formula	space group	system	theory	remark	result	expt.
Al-Ag-Cu compound Al$_{2}$AgCu	No. 187	-	DFT (PBEsol)	-	formation energy -0.1 eV atom⁻¹	-
Na3AsSe4	I-43m	-	PET-OMAD-S (machine-learned potential)	-	bulk modulus B$_{0}$ 23 GPa	-
iridium platinum silicide IrPtSi$_{2}$	No. 11	-	DFT (PBE)	-	shortest bond length from Ir to its first coordination sphere 2.409 Å; distance from Ir to its farthest first-shell neighbor 3.031 Å	-
ordered Zr$_{0.75}$Hf$_{0.25}$O$_{2}$	No. 121	-	DFT (PBE)	-	formation energy -3.4 eV atom⁻¹	-
calcium cadmium cobalt oxide CaCdCo$_{4}$O$_{8}$	No. 216	-	DFT (PBE)	-	calculated bandgap 0.7 eV	-
indium arsenide InAs	-	+4.5% shear, axes [001] and [110]	DFT (PBEsol)	-	total energy per atom referenced to zero strain 6.100 meV atom⁻¹; shear stress τ 1.573 GPa	-
molybdenum zirconium nitride MoZrN$_{2}$	No. 123	fixed HfZrN$_{2}$ cell	DFT (PBE)	-	electronic DOS in a window of about ±0.2 eV centered on the Fermi energy 0.752 states/eV per atom; average Fermi velocity 4.528 10⁵ m/s	-
cubic LaGaO$_{3}$	-	-	optB88-vdW	doubtful	hole effective mass (harmonic mean over directions) 0.972 mₑ	-
aluminum nitride AlN	-	free-standing 2D crystal	PBEsol+D3(BJ)	-	ionization potential (IP) 5.4 eV	-
ordered GaAs$_{0.8}$Sb$_{0.2}$	No. 8	-	DFT (PBEsol)	-	shortest bond length from Sb to its first coordination sphere 2.594 Å; distance from Sb to its farthest first-shell neighbor 2.627 Å	-
ordered WS$_{1.5}$Se$_{0.5}$	No. 11	-	PBE+D3(BJ)	-	ΔE relative to the Pmm2 configuration -0.276 meV atom⁻¹	-
RbK2VF7	P4/mbm	-	PBE+U	-	net magnetization 0.1 Bohr magnetons per atom	-
zirconium titanium tungsten silicide ZrTiWSi$_{6}$	No. 3	biaxial ε$_{∥}$ = -1.5%, (001) plane	PET-OMAD-S (machine-learned potential)	-	volume per atom 14 Å³ per atom	-
2H graphite (C)	-	+2.25% shear, axes [1$\bar{1}$00] and [11$\bar{2}$0]	rVV10	-	mean nearest-neighbour (NN) spacing 1.416 Å; shortest bond length from C to its first coordination sphere 1.416 Å; distance from C to its farthest first-shell neighbor 1.436 Å	-
gallium aluminum arsenide Ga$_{2}$AlAs$_{3}$	No. 44	-	PET-OMat-S (machine-learned potential)	-	volume per atom 24 Å³ per atom	-
wurtzite SiGe	P63mc	-	PW91	-	calculated bandgap 0.4 eV	Si0.5Ge0.5 (alloy, amorphous): optical gap = 1.45 eV (film, hydrogenated a-Si,Ge:H, about 50 at.% Ge, glow discharge, Tauc plot)
zirconium titanium nickel silicide ZrTiNi$_{2}$Si$_{4}$	No. 6	biaxial ε$_{∥}$ = +4.5%, (010) plane	DFT-LDA	-	lattice constant a 5.279 Å; unit-cell edge length b 3.647 Å; c-axis length 5.771 Å; ρ$_{calc}$ 5.512 g/cm3; mean nearest-neighbour (NN) spacing 2.407 Å; shortest bond length from Ni to its first coordination sphere 2.317 Å	-
GeSe$_{2}$	No. 164	-	rev-vdW-DF2	-	ρ$_{calc}$ 5.562 g/cm3; mean nearest-neighbour (NN) spacing 2.590 Å; lattice constant a 3.622 Å; c-axis length 6.057 Å; Ge-site bond length averaged over the 6 nearest neighbours 2.590 Å	GeSe2 (amorphous): density = 4.22 g/cm³
Co-Fe compound Co$_{3}$Fe	No. 164	-	EAM (force field)	-	volume per atom 11 Å³ per atom	-
Ti-Ta-Mo compound TiTaMo$_{6}$	No. 123	uniaxially strained by +3% along [100]	DFT (PBEsol)	-	electronic DOS in a window of about ±0.2 eV centered on the Fermi energy 0.593 states/eV per atom	-
Cd₆SSeTe₄	P3, trigonal	uniaxial strain ∥ [11̄00]: +1.2%	DFT-LDA	-	calculated bandgap 0.3 eV	-
lanthanum lutetium oxide LaLuO$_{3}$	No. 12	uniaxially strained by -0.75% along [010]	DFT (PBE)	-	volume per atom 15 Å³ per atom	-
Cr$_{2}$F$_{3}$Cl$_{3}$	-	free-standing 2D crystal, in-plane uniaxial ε = +2.4%, ⊥ shortest lattice translation	MACE-MPA-0 (machine-learned potential)	-	total energy per atom referenced to zero strain 2.735 meV atom⁻¹; σ$_{2D}$ (uniaxial, tensile positive) 0.992 N/m	-
bismuth antimonide BiSb	No. 186	-	DFT (PBEsol)	doubtful	electronic DOS in a window of about ±0.2 eV centered on the Fermi energy 0.310 states/eV per atom; average Fermi velocity 3.171 10⁵ m/s	-
Eu-V-Sn compound EuV$_{6}$Sn$_{6}$	No. 191	-	PBE+U	-	lattice constant a 5.542 Å; c-axis length 9.333 Å	-
Bi2Mn2O3Se2	I4/mmm	+3% uniaxial strain along [100]	DFT (PBE)	not the ground state	electronic DOS in a window of about ±0.2 eV centered on the Fermi energy 0.318 states/eV per atom; DOS spin polarization near E$_{F}$ 2.74 %; maximum spin magnetic moment on a single atom 3.562 μ_B; total energy per atom referenced to zero strain 4.330 meV atom⁻¹; uniaxial stress σ (positive in tension) 2.682 GPa	-
cobalt selenide CoSe	No. 225	under 3 GPa pressure	DFT (PBE)	-	bulk modulus B$_{0}$ 139 GPa	-
niobium phosphide NbP	No. 109	uniaxially strained by +3% along [001]	DFT (PBE)	without LO-TO splitting	ω$_{max}$(Γ) 373 cm-1	unstrained NbP (non-centrosymmetric body-centred tetragonal (NbAs type), I41md): highest zone-centre phonon = 389.2 cm⁻¹ (single crystal, 300 K, polarized micro-Raman)
ordered In$_{0.75}$Ga$_{0.25}$Se	No. 156	biaxial ε$_{∥}$ = -1%, (10$\bar{1}$0) plane	HSE06@PBE	-	calculated smallest direct gap 0.852 eV	-
In$_{2}$Hf$_{2}$O$_{5}$Se$_{2}$	No. 139	under 4 GPa pressure	DFT (PBEsol)	-	calculated bandgap 0.0 eV	-
SiGe5N8	Pm	+1.5% uniaxial strain along [001], other dimensions held	r2SCAN meta-GGA	-	CBM effective mass 0.28 mₑ	-
niobium sulfide Nb$_{2}$S$_{5}$	No. 5	-	MACE-MPA-0 (machine-learned potential)	-	structural energy difference relative to the C2/m form -73.71 meV atom⁻¹	-